According to r²SCAN, Ga2Cu2ScMg(11-20) (space group P-3m1, no. 164) (6.4 Å film) has a surface energy σ of 1.50 J/m². At the r²SCAN level, the point defect Te_{Cl} in Bi2GdO4Cl (space group P4/mmm, no. 123) (1 in 4) shows a theoretical largest eigenvalue gap in the neighborhood of the Fermi level of 1.071 eV and a theoretical HOMO-LUMO energy gap ΔEHL of 0.000 eV. In experiments on undoped Bi2GdO4Cl (P4/mmm), the band gap is 2.34 eV (powder, diffuse reflectance). According to LDA, the point defect Ga_{Al} (next to 12 Al) in Al5Cu2 (space group R-3m, no. 166) (1 in 35) (remark: doubtful: it includes the strain energy of another functional's geometry) has a substitution energy E_sub of 0.12 eV. According to GFN1-xTB (tight binding), Ge7Si9 (space group Cm) has a theoretical largest eigenvalue gap in the neighborhood of the Fermi level of 0.313 eV and a theoretical HOMO-LUMO energy gap ΔEHL of 0.313 eV. According to HISS+SOC, the (110) surface of NbWMo (space group C2/m) (7.8 Å film) has an E_vac − EF of 4.02 eV. According to BEEF-vdW, Au3Yb(1 0 0) (space group Pmmn, no. 59) (9.9 Å film) has an E_vac − EF of 4.22 eV. At the PBE0 level, Th4N2Bi2SO (space group C222, no. 21) shows a theoretical E_gap of 1.23 eV. According to PBEsol, BiYBa(1 0 0) (space group I4/mmm, no. 139) (4.9 Å film) has an E_vac − EF of 2.73 eV. According to r2SCAN+D3(BJ)-ATM+SOC, Ge substituting for Ga in Y2IrGa3 (space group P63/mmc) (1 in 18) (remark: doubtful: it includes the strain energy of another functional's geometry) has a substitution energy E_sub of 0.48 eV. At the r²SCAN level, the point defect Fe_{In} (11-fold site) in In3Ni2 (space group P-3m1, no. 164) (1 in 18) shows a length of lattice vector a of 4.370 angstrom, a cell parameter along the c axis of 5.252 angstrom, a mean dopant-site bond length (CN = 11) of 2.796 angstrom and a relative change in volume per atom of -1.297 %. According to r²SCAN, Re substituting for Ca in CaGe2O5 (space group P-1) (1 in 4) has a substitution energy E_sub of 9.69 eV. According to r2SCAN+rVV10, WSSe (space group P-6m2, no. 187) has a theoretical largest eigenvalue gap in the neighborhood of the Fermi level of 0.839 eV and a theoretical HOMO-LUMO energy gap ΔEHL of 0.839 eV. When WSSe (P3m1) is measured, the optical gap is 1.84 eV (film, 1 layer, photoluminescence band centre). According to vdW-DF2, the point defect Ni_{i}^{×} in BiNi2Y5 (space group Fmmm, no. 69) (32-atom cell) has a D(E) averaged from about 0.4 eV below to about 0.4 eV above EF of 0.996 states/eV per atom. At the HISS level, AgNiLaSi2(1 0 0) (space group P4/nmm, no. 129) (6.3 Å film) (remark: doubtful: it includes the strain energy of another functional's geometry) shows a surface energy σ of 1.54 J/m². According to HSE06, the point defect V_{Ge}^{×} in Ir3Sc3Ge2Si (space group P31m, no. 157) (27-atom cell, from the pure elements) (remark: doubtful: it includes the strain energy of another functional's geometry) has an E_form of 3.71 eV. At the rev-vdW-DF2 level, the point defect V_{Hf}^{×} (14-fold site) in Zr2Hf2O (space group P4/mmm, no. 123) (40-atom cell, from the pure elements) (remark: doubtful: it includes the strain energy of another functional's geometry) shows an E_form of 2.62 eV. According to r2SCAN+D3(BJ), AgYSTe (space group C2/m, no. 12) has a theoretical E_gap of 1.78 eV. According to r²SCAN, the point defect Re_{Ta} in A15 AuTa3 (1 in 24) has a D(E) averaged from about 0.4 eV below to about 0.4 eV above EF of 1.016 states/eV per atom. According to HISS, ReZnF6(11-20) (space group R-3, no. 148) (12.9 Å film) has an ionization potential (IP) of 8.11 eV. According to PBEsol, B4P2AsSb(0 1 0) (space group Cm, no. 8) (6.7 Å film) has a conduction band minimum below the vacuum level of 4.94 eV. At the SevenNet-0 (machine-learned potential) level, Pt6MnTi5 (space group Immm, no. 71) shows an arithmetic mean of the Voigt and Reuss shear moduli of 38.09 GPa, a VRH-averaged elastic modulus E of 107.8 GPa, a Poisson's ratio νH in the Hill approximation of 0.415, a polycrystalline P-wave velocity of 4.502 km/s, a vt (polycrystal) of 1.714 km/s and a ΘD (elastic) of 231.5 K. According to MACE-MPA-0 (machine-learned potential), Ir3Co5Ti4 (space group Pm, no. 6) (remark: doubtful: it relaxed to a cell whose proportions differ from the given one's by over 8%) has an average volume per atom of 13.2 A^3/atom. At the r²SCAN level, BaFeNiP2O8 (space group R3) shows a formation energy of -2.39 eV/atom. According to r2SCAN+D3(BJ), the point defect N_{O} (site 1 of 4) in Ru3Ba4O10 (space group Cmce, no. 64) (1 in 20) has a D(E) averaged from about 0.4 eV below to about 0.4 eV above EF of 0.327 states/eV per atom, a spin polarization near EF of -47.88 %, a net spin magnetisation per cell of 4.998 μB and a largest local spin magnetic moment μ_spin of 0.828 μB. According to LDA, Nb3VN4 (space group P3m1) has a D(E) averaged from about 0.2 eV below to about 0.2 eV above EF of 0.421 states/eV per atom. According to r2SCAN+D3(BJ)+SOC, Ga4NP2As(11-20) (space group P3m1, no. 156) (5.6 Å film) has an ionization potential (IP) of 5.59 eV. At the PBEsol level, the (11-20) surface of Mg4Ag3Sn (space group R-3m) (4.7 Å film) shows a D(E) averaged from about 0.2 eV below to about 0.2 eV above EF of 0.326 states/eV per atom. According to r²SCAN, the point defect Ir_{Co} (14-fold site) in Th2Zn17-type Co17Y2 (1 in 34) has a length of lattice vector a of 8.283 angstrom, a cell parameter along the c axis of 12.15 angstrom, a mean dopant-site bond length (CN = 14) of 2.662 angstrom and a relative change in volume per atom of 0.869 %. According to r²SCAN, the point defect V_{O}^{×} (site 2 of 4) in EuRbS2O8 (space group C2/c, no. 15) (48-atom cell, from the pure elements) has an E_form of 2.68 eV. According to PET-MAD-S 1.6 (machine-learned potential), Ga2Al4P3Sb3 (space group P-4m2) has a formation energy of -0.38 eV/atom. According to r²SCAN, the point defect N_{O} in inverse perovskite AuRb3O (1 in 7) has a substitution energy E_sub of 4.96 eV. According to HSEsol, the point defect P_{N} (next to 2 Al and 4 Y) in AlSc2Y3N6 (space group Cm, no. 8) (4.17% P) has a theoretical largest eigenvalue gap in the neighborhood of the Fermi level of 1.154 eV and a theoretical HOMO-LUMO energy gap ΔEHL of 1.154 eV.